Task: estimate the DFT-PBEsol result for BSbO4 (space group F-43m).
Answer: formation enthalpy -1.46 eV per atom

Q: What does r²SCAN0 give for GaAlBAs₃ (space group P3m1, no. 156) (at 10 GPa)?
A: The computed direct band gap is 2.262 eV.

Task: estimate the DD-RSH-CAM result for Zn₄S₂SeTe (space group Pm, no. 6) (-1.6% uniaxial strain along [100]).
Answer: computed energy band gap 2.48 eV

Q: What does WC give for La₂AgC (space group R3̄m, no. 166) (remark: doubtful: it includes the strain energy of another functional's geometry)?
A: The formation enthalpy is -0.07 eV per atom.

Q: What does DFT-PBEsol give for trilithium niobate (Li₃NbO₄) (space group Imm2, no. 44)?
A: The CBM effective mass is 0.70 m_e.

Q: What does DFT-PBEsol give for YbAgRuSi₂ (space group F222, no. 22)?
A: The V/N is 16.7 A^3/atom.

Task: estimate the DFT-PBEsol result for NbPdGe (space group P63mc).
Answer: bulk modulus B_0 180 GPa

Task: estimate the TPSS result for CaScTeSe (space group R3m, no. 160) (on the lattice of CaYTeSe).
Answer: computed energy band gap 0.00 eV

Q: What does DFT-PBEsol give for LiYS₂ (space group R3̄m, no. 166)?
A: The lowest ω_opt(Γ) (< 0 if imaginary) is 168.6 cm^-1 and the c-axis κ_lat at 300 K is 1.635 W m⁻¹ K⁻¹.

Q: What does SCAN+rVV10 give for Zr₃CoPtNiAl₃ (space group P6̄, no. 174)?
A: The density of states within about 0.2 eV of the Fermi energy is 0.440 states/eV per atom.

Q: What does optB86b-vdW give for InGa₃Al₂Sb₆ (space group Cm, no. 8) (remark: doubtful: the gap is so narrow that the bands may be crossed or inverted)?
A: The computed energy band gap is 0.04 eV.

Task: estimate the DFT-PBEsol result for NiAs-type vanadium(II) sulfide.
Answer: V/N 12.8 A^3/atom
Experimentally, it has a volume of 14.21 Å³/atom (diffraction).

Task: estimate the DFT-r2SCAN result for CaMgScAg₃ (space group I4/mmm, no. 139).
Answer: density of states within about 0.4 eV of the Fermi energy 0.544 states/eV per atom, highest Gamma-point phonon wavenumber of the calculated cell 220.3 cm^-1 and E_mix (ref. Ca₂ScAg₃ and Mg₂ScAg₃, both P4/mmm) 13.57 meV atom⁻¹

Q: What does r²SCAN+rVV10 give for ZnPbSSe (space group P6̄m2, no. 187)?
A: The CBM effective mass is 0.34 m_e.

Task: estimate the DFT-PBEsol result for Au3SiF7 (space group Cm).
Answer: V/N 18.1 A^3/atom

Task: estimate the DFT (LDA) result for MnGa₄ (space group Im3̄m, no. 229) (at 4 GPa).
Answer: V/N 15.8 A^3/atom

Task: estimate the DFT-PBEsol result for RhCu (space group I4₁/amd, no. 141).
Answer: computed energy band gap 0.00 eV

Q: What does DFT-r2SCAN give for Ga₄NPAs₂ (space group Pm, no. 6)?
A: The formation enthalpy is -0.34 eV per atom.

Task: estimate the PET-OMat-S (machine-learned potential) result for manganese diphosphide (MnP₂) (space group P6/mmm, no. 191) (remark: not the ground state; doubtful: it relaxed to a cell whose proportions differ from the given one's by over 8%).
Answer: V/N 13.8 A^3/atom

Task: estimate the DFT-r2SCAN result for Ga₅PAs₃Sb (space group R3m, no. 160) (+1.5% uniaxial strain along [11-20]).
Answer: lowest ω_opt(Γ) (< 0 if imaginary) 40.92 cm^-1

Q: What does DFT-r2SCAN give for Sn₄SSe₂Te (space group Pmm2, no. 25)?
A: The highest Gamma-point phonon wavenumber of the calculated cell is 202.3 cm^-1.

Task: estimate the DFT-PBEsol result for Sr2ZrTiO6 (space group C2/m) (+0.8% biaxial strain in the (001) plane).
Answer: strain energy per atom 1.501 meV atom⁻¹ and mean biaxial stress (tension positive) 2.347 GPa

Q: What does DFT-HSE06 give for NbMo₄ (space group R3̄m, no. 166)?
A: The V/N is 15.8 A^3/atom.

Q: What does DFT-r2SCAN give for HfSiC₂ (space group P3m1, no. 156) (+1% uniaxial strain along [0001])?
A: The lattice parameter a is 3.354 Å, the c-axis lattice parameter is 5.392 Å, the mass density is 7.287 g/cm^3, the mean nearest-neighbour distance is 1.950 Å, the min. Hf–1NN distance is 2.080 Å and the maximum first-shell bond length around hafnium is 2.240 Å.

Q: What does DFT-r2SCAN give for Ga₄SiO₈ (space group C2/m, no. 12)?
A: The min. Si–1NN distance is 1.718 Å and the maximum first-shell bond length around silicon is 1.880 Å.

Q: What does r²SCAN+rVV10 give for Bi₃AsSe₃Te₃ (space group R3m, no. 160)?
A: The V/N is 30.1 A^3/atom.

Task: estimate the HSE06+BSE result for GeH3Cl (space group Cmc21) (at 4 GPa).
Answer: binding energy of the lowest zero-momentum exciton 0.645 eV, lowest dipole-allowed exciton energy 5.401 eV and n at 589 nm including e–h interaction 2.005

Q: What does DFT-HSE06 give for CdHgZn₂Se₄ (space group P3m1, no. 156) (at 2 GPa)?
A: The computed direct band gap is 1.140 eV.

Task: estimate the DFT-HSE06 result for Hf₂MoSiC₄ (space group P3m1, no. 156) (remark: without LO-TO splitting).
Answer: ω_max(Γ) 798 cm^-1

Task: estimate the rMGGAC result for Cs₂K₂ZnBiP (space group R3m, no. 160).
Answer: directional harmonic mean hole mass ⟨1/m_h*⟩⁻¹ 1.622 m_e

Task: estimate the DFT-r2SCAN result for Ti₂HfSb (space group P4/mmm, no. 123).
Answer: V/N 19.2 A^3/atom

Task: estimate the optPBE-vdW result for PtTe₅ (space group Cmmm, no. 65) (at 4.5 GPa).
Answer: density of states within about 0.2 eV of the Fermi energy 0.369 states/eV per atom